## Fe3Ni2 (Pmna, #53)
HSE06 results
remark: doubtful: the cells may be in different spin or electronic states, so their differences needn't come from the stated change
magnetic moment per atom: 2.0 μ_B/atom
experiment: Fe0.6Ni0.4 (alloy, Fm-3m): saturation moment per atom = 1.8 μB (experimental value quoted from Swartzendruber et al.)